Calculated properties

| Compound | Space group | System | Method | Result | experimental value |
|---|---|---|---|---|---|
| CsLaS<sub>2</sub> | R-3m, #166 | - | HSEsol | calculated smallest direct gap 3.41 eV; density 4.41 g/cm³; formation energy ΔE<sub>cp</sub> relative to the most competing phases -123 meV per atom | - |
| BaCo(CO<sub>3</sub>)<sub>2</sub> | R-3, #148 | - | r2SCAN meta-GGA | enthalpy of formation -1.89 eV atom⁻¹ | - |
| CuReO<sub>4</sub> | I-4, #82 | - | r2SCAN meta-GGA | density 3.80 g/cm³; formation energy ΔE<sub>cp</sub> relative to the most competing phases 37 meV per atom; energy of cohesion 5.20 eV atom⁻¹ | CuReO4 (phase not stated): density = 5.7 g/cm³ |
| AlBO<sub>3</sub> | P2<sub>1</sub>/c, #14 | - | r2SCAN meta-GGA | calculated smallest direct gap 7.17 eV | - |
| Na<sub>2</sub>CoTcO<sub>4</sub> | P2/m, #10 | - | r²SCAN+U | net spin moment 0.00 Bohr magnetons per atom | - |
| Sc<sub>2</sub>InCl<sub>2</sub>F<sub>5</sub> | P4/mmm, #123 | - | r²SCAN+rVV10 | density 3.08 g/cm³; formation energy ΔE<sub>cp</sub> relative to the most competing phases 11 meV per atom; energy of cohesion 5.19 eV atom⁻¹ | - |
| brandtite Ca<sub>2</sub>Mn(AsO<sub>4</sub>)<sub>2</sub>·2H<sub>2</sub>O | - | - | r²SCAN+U+rVV10 | maximum local magnetic moment 4.25 μ_B; μ<sub>0M</sub> 0.00 T; E(lowest non-FM order) − E(FM) -2 meV per magnetic atom | - |
| RuBr<sub>3</sub> | Pmmn, #59 | - | r²SCAN+rVV10 | net spin moment 0.00 Bohr magnetons per atom | - |
| Na<sub>4</sub>CdAs<sub>2</sub> | R-3m, #166 | - | r²SCAN+rVV10 | calculated band gap 0.83 eV | - |
| Nb<sub>2</sub>BC | Cmcm, #63 | - | r2SCAN meta-GGA | V/N 11.5 Å^3/atom | - |
| CoMnI | F-43m | - | r²SCAN+rVV10 | net spin moment 1.66 Bohr magnetons per atom | - |
| ordered Sr<sub>1.5</sub>Ca<sub>1.5</sub>P<sub>2</sub> | P3m1, #156 | gap: HSE06, wavelength: 589, thickness: 500 | an independent-particle absorption spectrum (r²SCAN, shifted to HSE06's gap) | calculated offset of the absorption edge above E<sub>g</sub> 0.18 eV; spread of the absorption onset energy E<sub>onset</sub> between polarisations 0.29 eV; linear absorption coefficient at a wavelength of 589 nm 0.00 per μm; photovoltaic efficiency limit for an absorber thickness of 500 nm 10.1 %; refractive index n (λ = 589 nm) 2.75; birefringence at 589 nm 0.063 | - |
| NaCa2Fe2O5 | C2 | - | PBE+U | calculated smallest direct gap 1.77 eV | - |
| Ta9B3As5Te2 | P3m1 | - | r²SCAN+rVV10 | enthalpy of formation -0.68 eV atom⁻¹ | - |
| RuTeSe | Pmn2<sub>1</sub>, #31 | - | HSE06 hybrid DFT | calculated smallest direct gap 1.62 eV | - |
| Ca2Zn3Ge | P6/mmm | - | r2SCAN meta-GGA | net spin moment 0.00 Bohr magnetons per atom | - |
| Mn<sub>3</sub>Os | P4/mmm, #123 | - | r2SCAN meta-GGA | V/N 13.8 Å^3/atom | - |
| KSCN | Cm | - | r2SCAN meta-GGA | density 1.63 g/cm³; formation energy ΔE<sub>cp</sub> relative to the most competing phases 66 meV per atom; energy of cohesion 4.55 eV atom⁻¹ | KSCN (orthorhombic, Pbcm): density = 1.886 g/cm³ |
| LiPdBe | P4mm, #99 | - | r2SCAN meta-GGA | density 5.05 g/cm³; energy of cohesion 3.51 eV atom⁻¹; electronic density of states at the Fermi level N(E<sub>F</sub>) 0.32 per eV per atom | - |
| CuBe<sub>3</sub>S<sub>4</sub> | I-42m, #121 | - | r²SCAN+rVV10 | enthalpy of formation -0.92 eV atom⁻¹ | - |
| V<sub>2</sub>ReNi | Fm-3m, #225 | - | r2SCAN meta-GGA | density 10.95 g/cm³; energy of cohesion 5.57 eV atom⁻¹; electronic density of states at the Fermi level N(E<sub>F</sub>) 1.16 per eV per atom | - |
| LiBeF<sub>3</sub> | Pbca, #61 | - | r²SCAN0 | net spin moment 0.00 Bohr magnetons per atom | - |
| NaHSe | P2<sub>1</sub>/m, #11 | - | r2SCAN meta-GGA | elastic shear modulus 9.3 GPa; elastic modulus 24 GPa | - |
| LiAsO<sub>2</sub> | P2/c, #13 | - | r2SCAN meta-GGA | calculated band gap 4.32 eV | - |
| LuOCl | R-3m, #166 | - | HSE06+D3 | calculated band gap 6.03 eV | - |
| Li<sub>4</sub>Y<sub>2</sub>GaSi | Pmma, #51 | - | GGA-PBE | V/N 21.0 Å^3/atom | - |
| ordered Sr<sub>0.5</sub>Ca<sub>0.5</sub>MnO<sub>3</sub> | Pmn2<sub>1</sub>, #31 | - | r2SCAN meta-GGA | enthalpy of formation -2.59 eV atom⁻¹ | - |
| P4S5 | P21/m | - | HSE06 hybrid DFT | calculated band gap 3.17 eV | - |
| LaAuAs<sub>2</sub> | Amm2, #38 | - | r2SCAN meta-GGA | V/N 22.8 Å^3/atom | - |
| ErCdGa | P-62m, #189 | - | r2SCAN meta-GGA | enthalpy of formation -0.59 eV atom⁻¹ | - |
| KSb | P2<sub>1</sub>/c, #14 | - | r²SCAN+rVV10 | V/N 37.5 Å^3/atom | volume = 37.39 Å³/atom (diffraction) |
| Bi<sub>2</sub>Hg<sub>3</sub>S<sub>2</sub>Cl<sub>8</sub> | C2/m, #12 | - | HSE06 hybrid DFT | calculated band gap 4.04 eV | band gap = 3.26 eV (optical measurement) |